Simulation summary

compound; symmetry; case; functional; remark; net magnetic moment μ [μB/atom]; expt.
AlCoF6; R-3, no. 148; on the lattice of IrAlF6; DFT (PBEsol); -; 0.50; -
Ag3RhCo6; P3m1; -; HSE06 hybrid DFT; -; 1.34; -
Ba3MnSb2O6; P-3m1; at 9 GPa; HLE17; -; 0.37; -
Co2Ni5Pt4; Cm, no. 8; on the lattice of Ni5Co2Cu4; DFT (PBEsol); -; 0.66; -
Hf2CoIn; P4/mmm; -; DFT (PBEsol); -; 0.21; -
L10-ordered FePt; -; +1.6% biaxial strain in the (001) plane; optB88-vdW; not the ground state; 0.00; unstrained FePt (P4/mmm): net moment = 1.7 μB/atom
Co2MgTa; Fm-3m, no. 225; -; r2SCAN meta-GGA; -; 0.25; -
MnRh3Sc2; P-3m1, no. 164; -; rVV10+SOC; -; 0.74; -
Al2Co3Ir2Pt; Pmmm, no. 47; +1% biaxial strain in the (001) plane; r2SCAN meta-GGA; -; 0.82; -
ZrNbTi2V2Ru2; P-4m2; -; r2SCAN meta-GGA; -; 0.00; -
AuGd3In3Pt2; P-62m, no. 189; on the lattice of La3Pt2AuIn3; v2-sregTM; -; 2.42; -
AgEuGa3; I4mm, no. 107; -; SCAN+rVV10; not the ground state; 1.39; -
Ag2Co3Cu2; C2/m, no. 12; -; SOGGA; -; 0.68; -
Zr4Cr3C2N5; R3m; -; rMS-RPBEl; -; 0.53; -
fluorite-type H2Np; -; +0.8% biaxial strain in the (001) plane; TASK; not the ground state; 1.48; -
Co2FeMnPd6; P21/m, no. 11; on the lattice of MnFeCo2Ni6; HISS; -; 1.31; -
AsBrCl2Mn3; Pm, no. 6; -1.5% biaxial strain in the (010) plane; HSE06 hybrid DFT; -; 2.14; -
BaMnO6Os; P312, no. 149; spins up-up-down; TM; -; 0.11; -
Pt4Se8Te2V; P3m1, no. 156; -; r2SCAN+D3(BJ); -; 0.10; -
AlTiV; I4mm, no. 107; on the lattice of CoVAl; r2SCAN meta-GGA; -; 0.22; -
Co3Mn2Si; P63/mmc, no. 194; -; HSE06 hybrid DFT; -; 2.21; -
AgAl3CoPt; I4/mmm, no. 139; -; PBEsol+SOC; -; 0.13; -
Co2Cu; P2/m, no. 10; -; EV93; -; 1.12; -
AlCr2O6Sc; R3, no. 146; -; HSE06 hybrid DFT; -; 0.60; -
CrSn2; P6222; -; v2-sregTM; -; 0.86; -
BaIrO6Si; P312, no. 149; +4.5% shear strain between [0001] and [11-20]; v2-sregTM; -; 0.29; -
CoFeGaV; F-43m, no. 216; -; r2SCAN meta-GGA; doubtful; 0.27; -
NiPt6Ru; P4/mmm, no. 123; -; r2SCAN meta-GGA; -; 0.63; -
CoFe6; R-3m, no. 166; at 1.5 GPa; DFT-LDA; -; 2.14; -
V8CrFe3; C2/m; on the lattice of V8CrW3; r2SCAN meta-GGA; doubtful: the cells may be in different spin or electronic states, so their differences needn't come from the stated change; 0.12; -
CoCu3; I4/mmm, no. 139; -; DFT (PBEsol); -; 0.34; -
CrPd12; Im-3, no. 204; -; r2SCAN-L; not the ground state; 0.09; -